DFT results

GGA-PBEsol predicts that the (11-20) surface of MgZnO2 [P3m1] (4.9 Å film) has an ionization potential (IP) of 5.59 eV.

RPBE gives a CoCu2(001) slab [I4/mmm] (5.6 Å film) a magnetic moment per atom of 0.56 μ_B/atom.

PET-OMAD-S (machine-learned potential) gives NbWSn2S8 [Cm] (remark: doubtful: it includes the strain energy of another functional's geometry) a formation energy per atom of -0.45 eV atom⁻¹.

GGA-PBE gives In incorporated on the Cd sublattice in CdZn2S3 [I-4m2] (1 in 5) a theoretical maximum bandgap in the neighbourhood of the Fermi energy of 1.319 eV and a theoretical gap between the highest occupied and lowest unoccupied levels of 0.000 eV.

r2SCAN+D3(BJ) gives InGaSe2 [P63mc] a mh* (harmonic average over directions) of 0.219 m_0.

r2SCAN+D3(BJ) predicts that a neutral H interstitial in MoTe2 [P21/m] (24-atom cell, Mo-rich) has an energy of formation of 0.59 eV.

LDA gives a neutral Mo-on-W antisite defect in a sheet of WMo2S6 (36-atom cell, from the pure elements) (remark: doubtful: it includes the strain energy of another functional's geometry) an energy of formation of -0.24 eV.

GGA-PBE predicts that a neutral missing Sn atom (site 3 of 3) in Sn3Ge6Si [Cm] (30-atom cell, from the pure elements) has an energy of formation of 1.86 eV.

HSE06@PBE gives a BaTa2O6(100) slab [Pbam] (9.1 Å film) a theoretical Eg^dir of 5.316 eV. When bulk BaTa2O6 (tetragonal, P4/mbm) is measured, the band gap is 3.8 eV.

r²SCAN predicts that a neutral missing Nb atom in TiNbRu2 [Fm-3m] (32-atom cell) has a density of states within about 0.4 eV of the Fermi energy of 0.517 states/eV per atom.

WC predicts that a L10 FePt(110) slab (11.4 Å film) has a workfunction of 4.85 eV.

GGA-PBEsol gives a Ge4Si3C(11-20) slab [R3m] (3.7 Å film) a surface formation energy of 0.63 J m⁻².

GGA-PBEsol predicts that the neutral Ag self-interstitial in AgAsS2 [R-3] (24-atom cell) has a largest displacement magnitude among host-lattice atoms of 0.144 Å.

MACE-MPA-0+D3(BJ) (machine-learned potential) gives a neutral missing Ga atom in InGaO3 [R-3] (40-atom cell, from the pure elements) an energy of formation of 8.95 eV.

optB88-vdW predicts that Sn6SiGe3 [Pm] (remark: doubtful: it includes the strain energy of another functional's geometry) has a formation energy per atom of 0.07 eV atom⁻¹.

GGA-PBEsol predicts that InGaAlAs3 [Pm] has a V/N of 24.6 A^3/atom.

GGA-PBEsol gives a thin (311)-oriented layer of Au (about 12 Å thick, with Al for the outermost Au) a density of states within about 0.2 eV of the Fermi energy of 0.343 states/eV per atom.

GGA-PBE gives ullmannite-type PdSbTe a cell parameter a of 6.637 Å, a ρ_calc of 8.082 g cm⁻³, an average distance from each atom to its closest neighbor of 2.741 Å and a closest atom–atom distance of 2.726 Å. Experimentally, it has a = 6.533 Å.

GGA-PBEsol gives a MgZn2S3(010) slab [Cc] (11.5 Å film) an ionization potential (IP) of 5.92 eV.

GGA-PBEsol predicts that a rock-salt LuS(110) slab [Fm-3m] (9.4 Å film) has a surface formation energy of 1.27 J m⁻².

PBE+D3 predicts that Rb incorporated on the Cs sublattice in CsLiSO4 [P63] (1 in 4) (remark: doubtful: it includes the strain energy of another functional's geometry) has a substitution energy of 0.05 eV.

GGA-PBEsol gives an Al2AsSb(11-20) slab [R3m] (8.4 Å film) an electron affinity of 4.29 eV.

LAK predicts that Cd2SSe [P3m1] has a theoretical Eg^dir of 1.592 eV.

GGA-PBE gives Br incorporated on the Se sublattice in Pb4S2SeTe [R3m] (1 in 4) a substitution energy of 0.07 eV.